formula, symmetry, case, experiment, method, volume [A^3/atom]
C22H14N2, "P2_1/c, monoclinic", -, "volume 9.59 Å³/atom (293 K, diffraction)", BEEF-vdW, 10.3
Rb2PbHfSe4, P2/m, -, -, LDA, 28.7
HfRh, P4/mmm, -, HfRh (Pm-3m): volume 16.80 Å³/atom (diffraction), TM, 17.0
ZnGa6Al, P4/mmm, at 10 GPa, -, r2SCAN, 15.1